1. W2MoTeS3Se2, sheet: WC (remark: doubtful: it includes the strain energy of another functional's geometry) alloy formation energy referenced to the corresponding W<sub>2</sub>MoS<sub>4</sub>Se<sub>2</sub> and W<sub>2</sub>MoTe<sub>4</sub>Se<sub>2</sub> sheets 2.686 meV atom⁻¹
2. Al<sub>6</sub>P<sub>4</sub>SbAs(010) surface [Cm, monoclinic], 17.9 Å slab: PBE0@PBE electron affinity χ 3.98 eV
3. NbSSe [P-3m1, trigonal], Fe<sub>Nb</sub> center, 1 of 8 replaced: DFT (LDA) (remark: doubtful: it includes the strain energy of another functional's geometry) substitution energy 1.78 eV
4. lithium chloride (LiCl) [P6<sub>3</sub>mc, hexagonal], (10-10) face, 10.2 Å slab: MACE-MPA-0 (machine-learned potential) surface formation energy 0.20 J m-2
5. tin(IV) oxide (SnO<sub>2</sub>) [R32, rhombohedral]: rSCAN (remark: doubtful: it includes the strain energy of another functional's geometry) formation energy -1.40 eV per atom [lab value: SnO2 (rutile, P42/mnm): formation enthalpy = -138.8 kcal/mol]
6. MoSSe [P-6m2], neutral S vacancy, 24-atom cell: DFT-HSE06 calculated largest spacing between adjacent energy levels near the Fermi level 0.492 eV, calculated E<sub>LUMO</sub> − E<sub>HOMO</sub> 0.492 eV [lab value: MoSSe (Janus 1H monolayer, P3m1): optical gap = 1.75 eV (monolayer, 77 K, photoluminescence)]
7. In<sub>3</sub>AlGa<sub>2</sub>P<sub>5</sub>As [P1, triclinic]: HSE06@PBE calculated energy gap 1.44 eV
8. wurtzite indium monoantimonide(10-10) surface [P6<sub>3</sub>mc, hexagonal], 11.9 Å slab: DFT-HSE06 electron affinity χ 3.76 eV [lab value: InSb (F-43m): electron affinity = 4.59 eV (300 K)]
9. rutile-type silicon(IV) oxide, neutral Va<sub>Si</sub> center, calculated in a cell of 24 atoms: DFT-r2SCAN average outward relaxation of the first-neighbor shell around the defect 0.117 Å, maximum atomic displacement in the host lattice 0.141 Å
10. Y2HfSiO7 [Cm]: MACE-MPA-0 (machine-learned potential) (remark: without LO-TO splitting) ω<sub>max</sub>(Γ) 903 cm^-1
11. MoSeTe, sheet: DFT-r2SCAN (remark: doubtful) ionization potential (IP) 5.74 eV
12. 4H-metallic silver(0001) surface, 7.0 Å slab: r²SCAN+D3(BJ) (remark: doubtful) near-Fermi-level density of states (DOS, window half-width ≈ 0.2 eV) 0.287 states/eV per atom
13. zinc-blende ScN [F-43m]: DFT-r2SCAN V/N 14.5 Å³ per atom [lab value: ScN (Fm-3m): volume = 11.39 Å³/atom (diffraction)]
14. IrCuAl4 [R-3m], Ag substituting for Ir, 1 in 4: DFT-PBE lattice constant a 4.152 Å, c 20.42 Å, avg. dopant–NN distance (8 neighbors) 2.663 Å, relative change in volume per atom 1.313 %
15. Sc<sub>4</sub>InN<sub>5</sub> [R-3m, rhombohedral], neutral In<sub>Sc</sub> center (site 2 of 2), 30-site supercell, all Δμ = 0 relative to the elemental phases: DFT-PBEsol E<sub>form</sub> 4.59 eV
16. MnP-type nickel monosilicide(001) surface [Pnma, orthorhombic], 11.0 Å slab: DFT-PBE workfunction 4.41 eV [lab value: NiSi (Pnma): work function = 4.84 eV (approximate value)]
17. MgZr2O5 [Cmcm], (001) surface, 15.6 Å film: HSE06@PBE calculated energy gap 5.33 eV
18. ZrO2 [Pca21], (100) surface, 5.3 Å film: DFT-PBE ionization potential (IP) 7.47 eV
19. KInS<sub>2</sub>(11-20) surface [R-3m, rhombohedral], 7.8 Å slab: HSE06@PBE ionization potential (IP) 5.91 eV
20. BaSr<sub>3</sub>F<sub>4</sub>I<sub>4</sub> [I4mm, tetragonal]: DFT-PBEsol average electron effective mass 0.34 m_e
21. InAl<sub>3</sub>O<sub>6</sub> [R3, rhombohedral], neutral Va<sub>Al</sub> center (site 2 of 3), 40-site supercell, all Δμ = 0 relative to the elemental phases: PBE+D3 (remark: doubtful: it includes the strain energy of another functional's geometry) E<sub>form</sub> 11.88 eV
22. In<sub>2</sub>GaAlSb<sub>4</sub>(11-20) surface [R3m, rhombohedral], 9.1 Å slab: revPBE electron affinity χ 3.54 eV
23. disilicon carbide (Si<sub>2</sub>C) [Pm, monoclinic]: DFT-PBEsol formation energy 0.40 eV per atom
24. Cs2PdI6 [I4/mmm], (100) surface, 17.7 Å film: DFT (LDA) calculated energy gap 0.46 eV
25. In<sub>2</sub>Al<sub>3</sub>As<sub>4</sub>Sb [R3m, rhombohedral]: DFT-PBEsol compression modulus 61 GPa
26. CsK<sub>3</sub>Se<sub>2</sub>S<sub>4</sub> [Cm, monoclinic]: DFT-PBEsol V/N 28.2 Å³ per atom
27. boron monoarsenide (BAs), (110) film, thickness ~14 Å, P replacing the outermost As atoms: DFT-PBEsol (remark: doubtful) near-Fermi-level density of states (DOS, window half-width ≈ 0.2 eV) 0.044 states/eV per atom
28. calcium zirconium trioxide (CaZrO<sub>3</sub>) [P3m1, trigonal], (11-20) face, 5.3 Å slab: DFT-PBEsol (remark: doubtful: it includes the strain energy of another functional's geometry) surface formation energy 1.16 J m-2
29. Al4P3As [R3m], neutral As vacancy, 32-atom cell: DFT-PBE largest local spin magnetic moment μ<sub>spin</sub> 0.047 Bohr magnetons
30. mercury(II) sulfide (HgS), (110) film, slab thickness of about 12 Å: DFT (LDA) calculated energy gap 0.39 eV
31. VCoSi [F-43m], (110) surface, 7.7 Å film: DFT-PBE workfunction 4.39 eV
32. tiemannite (mercury(II) selenide), (110) face, 6.6 Å slab: PBE+D3(BJ) (remark: doubtful: it includes the strain energy of another functional's geometry) surface formation energy 0.33 J m-2